Simulation summary

Eu2SrCl6 (space group P-62m, #189) was studied in r2SCAN meta-GGA, where its volume equals 25.1 Å³/atom.
Within r2SCAN+rVV10, Ca3NF3 (space group Pm-3m, #221) is found to have a volume of 15.4 Å³/atom.
FeMnF5 (space group C2, #5) was studied in r2SCAN+U, where its volume equals 12.5 Å³/atom.
Pb3Cs5F15 (space group R3m, #160) was studied in r2SCAN+rVV10, where its volume equals 19.9 Å³/atom.
Within r2SCAN meta-GGA, Ni2LaSi2N (space group I4/mmm, #139) is found to have a volume of 14.4 Å³/atom.
RuBaKO4 (space group C2/m, #12) was studied in r2SCAN meta-GGA, where its volume equals 14.8 Å³/atom.
In experiments on HgCl (I4/mmm), the volume is 27.35 Å³/atom (diffraction). HgCl (space group P-1, #2) was studied in r2SCAN+rVV10, where its volume equals 26.2 Å³/atom.
Eu4O3Cl2 (space group P-3m1, #164) was studied in DFT (PBE), where its volume equals 22.0 Å³/atom.
Within r2SCAN meta-GGA, Eu4CaBr4F6 (space group I4/mmm, #139) is found to have a volume of 20.0 Å³/atom.
Within r2SCAN meta-GGA, InLiSe2 (space group P-4m2, #115) is found to have a volume of 26.1 Å³/atom.
Within r2SCAN meta-GGA, RhScAs (space group F-43m, #216) is found to have a volume of 18.3 Å³/atom.
Within r2SCAN meta-GGA, Cu2BaO3 (space group P4_12_12, #92) is found to have a volume of 13.9 Å³/atom.
TiRbCl3 (space group Pm-3m, #221) was studied in r2SCAN+U+rVV10, where its volume equals 26.0 Å³/atom.
Within r2SCAN+rVV10, Ca3Sb2 (space group P-3m1, #164) is found to have a volume of 33.3 Å³/atom.
As measured, KNO3 (Pnma) has a volume of 15.96 Å³/atom (298 K, diffraction). Within r2SCAN+rVV10, α-KNO3 (space group Pnma) is found to have a volume of 14.9 Å³/atom.
Si2As2Te (space group Imm2, #44) was studied in r2SCAN meta-GGA, where its volume equals 25.1 Å³/atom.